Calculations on a P_{C} center in TaMo₃C₂N₂ (space group P6̄m2, hexagonal) (1 in 8) with MACE-MPA-0 (machine-learned potential) yield a substitution energy of 0.1 eV.
Calculations on a sheet of BiTe₂ (space group C2/m, monoclinic) (1 layer) with rVV10 yield an electron affinity χ of 4.4 eV.
Calculations on an O_{C} center in ZrTaAlC (space group P6₃mc, hexagonal) (25% O) with LDA yield a near-Fermi-level density of states (DOS, window half-width ≈ 0.4 eV) of 0.331 states/eV per atom.
With LDA, we obtain for a Cd_{Sc} center (site 2 of 3) in monoclinic Sc₂O₃ (1 in 18) (remark: doubtful: it includes the strain energy of another functional's geometry) a substitution energy of 8.4 eV.
With vdW-DF3-opt2, we obtain for the (0001) surface of Zr3In (space group P63/mmc) (10.3 Å film) (remark: doubtful: it includes the strain energy of another functional's geometry) a surface energy γ of 1.7 J/m2.
Calculations on Zr2TeSe (space group Amm2) with PBEsol yield a near-Fermi-level density of states (DOS, window half-width ≈ 0.4 eV) of 0.419 states/eV per atom, a VRH shear modulus G of 70.04 GPa, a Young's modulus (Voigt–Reuss–Hill average) of 174.7 GPa, a maximum phonon frequency at Γ (simulation cell) of 229.7 cm⁻¹, an energy relative to the composition-weighted average of ZrTe and ZrSe in their P63/mmc forms of 39.99 meV/atom and a Hill-averaged Poisson ratio of 0.247.
With SOGGA, we obtain for the Zr₂Ni₂Sn(100) surface (space group P4₂/mnm, tetragonal) (14.0 Å film) a near-Fermi-level density of states (DOS, window half-width ≈ 0.2 eV) of 0.710 states/eV per atom.
With r²SCAN, we obtain for a Pb_{In} center (site 2 of 2) in In₃BiTe₄ (space group Pmmn, orthorhombic) (1 in 12) a near-Fermi-level density of states (DOS, window half-width ≈ 0.4 eV) of 0.427 states/eV per atom.
Calculations on the Sr₅N₂S₂(010) surface (space group C2/m, monoclinic) (9.7 Å film) with HISS (remark: doubtful: it includes the strain energy of another functional's geometry) yield a surface energy γ of 0.6 J/m2.
With rigid-ion Morse (force field), we obtain for CaGeO₃ perovskite (space group Pnma, orthorhombic) a V/N of 10 A^3/atom. As measured, CaGeO3 (Pnma) has a volume of 10.32 Å³/atom (diffraction).
With HSE06, we obtain for ZnS (space group Cm, monoclinic) a length of lattice vector a of 6.640 angstrom, a unit cell dimension b of 3.831 angstrom, a unit cell dimension c of 12.73 angstrom, a density ρ of 4.059 g/cm^3, an avg. NN distance rNN of 2.347 angstrom and a mean interatomic distance between zinc and its 4 nearest neighbouring atoms of 2.348 angstrom. In experiments on ZnS (phase not stated), the density is 4.09 g/cm³ (300 K).
With HSE06, we obtain for Nb₆WIr (space group Amm2, orthorhombic) a ΔEf of -0.3 eV atom⁻¹.